## high tridymite (SiO2)
PBEsol results
average volume per atom: 17.1 Å³/atom
measured: volume = 15.23 Å³/atom (diffraction)

## Li1 Mn1 S2 [R-3m], -0.75% biaxial strain parallel to (10-10)
PET-OMat-S (machine-learned potential) results
remark: not the ground state
average volume per atom: 16.1 Å³/atom

## ordered Ge0.875Sn0.125 [P3m1]
GFN1-xTB (tight binding) results
average volume per atom: 25.2 Å³/atom

## ordered In0.5Al1.5O3 [Cm]
MACE-MPA-0 (machine-learned potential) results
average volume per atom: 10.9 Å³/atom